1. rhombohedral BaThAs$_2$ (space group R-3m, #166): r²SCAN magnetization M 0.00 μ_B/atom
2. monoclinic YOF (space group P2$_1$/c, #14): PBEsol ΔSCF, scaled to measurement estimated position of the lowest-energy 4f–5d absorption of trivalent cerium 3.58 eV
3. CoNi2N (space group Cmmm): r²SCAN cell volume per atom 10.0 Å3/atom
4. monoclinic BiCuO$_2$ (space group C2/c, #15): r²SCAN enthalpy of formation -0.90 eV atom⁻¹
5. tetragonal RhIr$_4$ (space group I4/m, #87): r²SCAN cell volume per atom 14.1 Å3/atom
6. triclinic Sc$_{17}$RuMo$_3$O$_{36}$ (space group P1, #1): r²SCAN cell volume per atom 11.3 Å3/atom
7. tetragonal KPtVS$_4$(001) surface (space group P4$_2$/mnm, #136): r2SCAN+rVV10 ionization energy 4.35 eV
8. K2MgSn (space group P21/m): r²SCAN enthalpy of formation -0.25 eV atom⁻¹
9. β-SO3 (space group P21/c), ion: H, by: interstitial, directions: 3: a learned potential (on structures that it relaxed and DFT didn't) MLFF-predicted migration energy E$_m$ for 3D diffusion of H_i 0.23 eV
10. MgZn3O4 (space group Pmn21): r2SCAN for the defects, against the other code's G0W0 band edges Fermi-level limit for hole doping measured upward from the one-shot GW valence band top 0.81 eV, n-type doping limit below the G0W0 CBM -1.42 eV
11. SmIrIn (space group P-62m): r²SCAN rigidity modulus 37 GPa, Young's modulus (Y) 100 GPa
12. orthorhombic Nd$_4$PoTe$_5$ (space group Pmc2$_1$, #26): r2SCAN+rVV10 rigidity modulus 28 GPa, Young's modulus (Y) 71 GPa